First-principles data

- magnesium tin nitride (MgSnN2) [P3m1]: HSE03 calculated band gap 0.43 eV; vs measured: MgSnN2 (alloy, Fm-3m): band gap 2.3 eV
- MoSi2-type Hf2Cu [I4/mmm], (001) surface, 11.2 Å thick film: DFT-PBE mean distance to the nearest neighbour 2.802 Å, distance between the film's outermost nuclei 8.839 Å, shortest distance between two atoms 2.780 Å
- PtPdSe4 [P21/c]: DFT-PBEsol energy of formation -0.27 eV/atom
- ordered Ge0.125Si0.875 [R3], neutral germanium monovacancy (V_Ge), simulation box of 32 atoms: DFT-PBEsol mean outward shift of the defect site's first shell of neighbours -0.457 Å, largest shift of a host atom 1.174 Å
- fcc copper, (001) surface, 19.6 Å thick film: PET-OMat-S (machine-learned potential) surface energy 1.60 J/m2; vs measured: Cu (Fm-3m): mean surface energy 1.725 J/m² (crystal-vapour)
- MnZnTe2, (10-10) film, about 11 Å thick, with Se for the outermost Te: DFT-PBE net moment 1.23 μB/atom
- FePt2Ni2 [R-3m]: EAM (force field) volume 12.8 Å³/atom
- ordered Sr0.5Ca0.5O [P-6m2]: DFT-PBEsol lattice constant a 3.412 Å, lattice constant c 5.984 Å, density 4.395 g/cm³, mean distance to the nearest neighbour 2.454 Å, shortest distance between two atoms 2.434 Å
- NbSF2 [P4/mmm]: DFT-PBEsol lattice constant a 4.052 Å, lattice constant c 4.679 Å
- Cu3Al4 [C2/m], neutral interstitial boron (B_i), simulation box of 35 atoms: DFT-PBE largest shift of a host atom 0.413 Å
- Li2Ag5 [C2/m]: PET-OMAD-S (machine-learned potential) bulk modulus 67 GPa
- Li4BaSe2I2 [P4/mmm], bismuth on the selenium site (Bi_Se), site fraction 1/8: MACE-MPA-0 (machine-learned potential) substitution energy 3.11 eV
- ordered CdSe0.5S0.5 [P-4m2]: DFT-PBEsol highest zone-centre vibration of the computed cell 270.7 cm⁻¹, energy of mixing from CdSe and CdS in the F-43m structure 5.753 meV/atom
- naquite (iron monosilicide), (001) surface, 6.6 Å thick film: DFT-PBEsol (remark: doubtful) work function 4.68 eV
- TiTaSi4 [P21/m], (010) surface, 7.2 Å film: DFT-PBE mean distance to the nearest neighbour 2.480 Å, distance between the film's outermost nuclei 5.637 Å, shortest distance between two atoms 2.375 Å
- indium antimonide (InSb), slab cut parallel to the (110) plane, ~11 Å thick, outermost Sb replaced by P: DFT-PBE electron affinity 4.32 eV
- Zr2OsCu [P4/mmm], (110) surface, 4.6 Å film: PET-OMAD-S (machine-learned potential) surface energy 1.53 J/m2
- ordered Hg0.5Mg0.5Te [R3m], (11-20) surface, 6.9 Å thick film: DFT (LDA) calculated smallest direct gap 1.197 eV
- Al2AsP [P-4m2]: PET-MAD-S 1.6+D3(BJ) (machine-learned potential) shear modulus (Hill average) 43.56 GPa, Young's modulus (Hill average) 109.5 GPa, energy of mixing from AlAs and AlP in the F-43m structure 7.380 meV/atom, Poisson's ratio (Hill average) 0.256, longitudinal speed of sound in a polycrystal 6.545 km/s, transverse speed of sound in a polycrystal 3.747 km/s
- D019 Ni3Sn, aluminum on the tin site (Al_Sn), site fraction 1/6: DFT-PBEsol substitution energy -0.71 eV
- ordered GaSe0.5S0.5 [P-3m1], 2D sheet, thickness of 2 layers: PBE+D3(BJ) mean distance to the nearest neighbour 2.409 Å, height between the outermost atoms 12.52 Å, mean spacing of the layers 7.712 Å
- Nb3InN4 [Pm-3m]: DFT-PBEsol bulk modulus 277 GPa
- tetragonal lanthanum dicarbide, (110) surface, 8.3 Å thick film: PET-MAD-S 1.6 (machine-learned potential) surface energy 0.61 J/m2
- orthorhombic zinc monoantimonide [Pbca], (010) surface, 11.7 Å thick film: DFT-PBE electron affinity 4.03 eV